First-principles data

In experiments on ZnSe (F-43m), the band gap is 2.7 eV (p-type). GW (G₀W₀@PBE) predicts that zinc-blende ZnSe in F-43m has a calculated band-gap energy of 2.11 eV.
When unstrained ZrSe2 (P-3m1) is measured, the band gap is 1.18 eV. HSE06 hybrid DFT gives ZrSe$_2$ in P$\bar{3}$m1 (-4.5% uniaxial strain along [11-20]) (remark: doubtful: so small a gap may close between the k-points) a calculated band-gap energy of 0.08 eV.
WC gives YCrGe$_3$ in P6$_3$/mmc (spins ferromagnetic) a calculated band-gap energy of 0.00 eV.
vdW-DF-cx gives Au$_2$PbP$_2$ in Cmcm a calculated band-gap energy of 0.00 eV.
Experimentally, unstrained Ca2ZnN2 (crystalline Ca2ZnN2, I4/mmm) has a band gap of 1.6 eV (powder). HSE06@PBE predicts that Ca$_2$ZnN$_2$ in I4/mmm (+2.4% biaxial strain in the (001) plane) has a calculated band-gap energy of 1.90 eV.
HSE06+D3(BJ) predicts that Cd8S7Se in P3m1 has a calculated band-gap energy of 1.88 eV.
DFT (PBE) gives YAl$_4$N$_5$ in R$\bar{3}$m a calculated band-gap energy of 0.40 eV.
DFT (PBE) predicts that Sr2AlBiO6 in Fm-3m (at 6 GPa) has a calculated band-gap energy of 0.76 eV.